First-principles data

With PBEsol, we obtain for KNdS2 in R-3m a volume of 26.5 Å³ per atom. In experiments on it, the volume is 27.39 Å³/atom (301 K, diffraction).

With r2SCAN, we obtain for a neutral Ge vacancy (V_Ge) (site 1 of 2) in barium copper germanide (Ba2CuGe3) in Fmmm (supercell of 24 atoms) a mean outward shift of the defect site's first shell of neighbours of 0.157 Å and a largest shift of a host atom of 0.441 Å.

Calculations on neutral interstitial Y (Y_i) in yttrium palladium zinc silicide (Y2Pd4ZnSi3) in P-4m2 (30-atom supercell, elemental reference states) with PBEsol yield a formation energy of 3.21 eV.

With rVV10, we obtain for W3Ta2S8Se2 in Cm a formation energy of -0.91 eV per atom.